Calculated properties

| Compound | Symmetry | Theory | V/N [Å³ per atom] | lab value |
|---|---|---|---|---|
| CaNiGe2 | Cmcm | DFT (r2SCAN) | 18.2 | - |
| triclinic Cu₂O(SeO₄) | P1̄ | DFT (r2SCAN) | 12.6 | - |
| Li2TlFeO4 | I-42m | DFT (r2SCAN) | 12.1 | - |
| VCl3 | P63/mcm | r2SCAN+U+rVV10 | 23.9 | VCl3 (R-3): volume 22.62 Å³/atom (diffraction) |
| CsVF3 | Pm-3m | DFT (r2SCAN) | 15.6 | - |
| tetragonal LiBeAs | P4/nmm | HSEsol | 14.1 | volume 14.57 Å³/atom (diffraction) |
| orthorhombic HfSnS₃ | Pnma | DFT (r2SCAN) | 24.7 | volume 23.42 Å³/atom (diffraction) |
| orthorhombic FeBr₂ | Pnma | r2SCAN+U+rVV10 | 25.1 | FeBr2 (P-3m1): volume 25.63 Å³/atom (293 K, diffraction) |
| orthorhombic Cu₂FeSiS₄ | Pmn2₁ | DFT (r2SCAN) | 17.9 | - |
| cubic Co₈N | Fm3̄m | DFT (r2SCAN) | 10.2 | - |
| rhombohedral RbOsO₃F₃ | R3 | DFT (r2SCAN) | 17.0 | - |
| monoclinic Ca₄Cu₃Zn₅ | Pm | DFT (r2SCAN) | 19.7 | - |
| hexagonal GdZrTl | P6₃/mmc | DFT (PBE) | 26.2 | - |
| hexagonal ordered V₂In₀.₅Al₀.₅C | P6̄m2 | DFT (r2SCAN) | 12.6 | - |
| tetragonal LaBiOS₂ | P4/nmm | vdW-DF-cx | 22.4 | - |
| MgMo6S8 | R-3 | DFT (PBE) | 18.3 | - |
| triclinic ordered ReSe₁.₅S₀.₅ | P1̄ | r2SCAN+rVV10 | 20.4 | - |
| CsI3 | Pnma | r2SCAN+rVV10 | 46.4 | volume 47.45 Å³/atom (diffraction) |
| orthorhombic TlBa₂LaCu₂O₇ | Pmm2 | DFT (r2SCAN) | 14.9 | - |
| monoclinic LiScU₂O₈ | C2/m | DFT (r2SCAN) | 12.8 | - |
| orthorhombic GdNiZnGa₃ | Cmcm | DFT (r2SCAN) | 16.7 | - |
| monoclinic NaCuZr₂S₅ | C2/m | r2SCAN+rVV10 | 20.7 | - |
| HgC2O2N2 | Cmce | DFT (r2SCAN) | 15.8 | - |
| tetragonal Ag₂CuNbSe₄ | P4̄2m | vdW-DF-cx | 25.9 | - |
| tetragonal Cs₂Cu₂TiSe₄ | P4₂/mcm | DFT (r2SCAN) | 27.6 | volume 27.08 Å³/atom (153 K, diffraction) |
| cubic Li₉Mg₇N₈ | F4̄3m | DFT (PBEsol) | 10.1 | - |
| hexagonal Cs₃FeS₃ | P6̄2m | DFT (r2SCAN) | 37.6 | - |
| TiVS2 | P-6m2 | DFT (r2SCAN) | 14.7 | - |
| Cu13Ti5Te11Se5 | P1 | r2SCAN+rVV10 | 23.4 | - |
| orthorhombic BPO₄ | C222₁ | DFT (r2SCAN) | 10.2 | BPO4 (P3121): volume 9.48 Å³/atom (diffraction) |
| hexagonal GdAuSb | P6₃/mmc | DFT (r2SCAN) | 25.0 | - |
| tetragonal NiPdH | P4/mmm | DFT (r2SCAN) | 9.4 | - |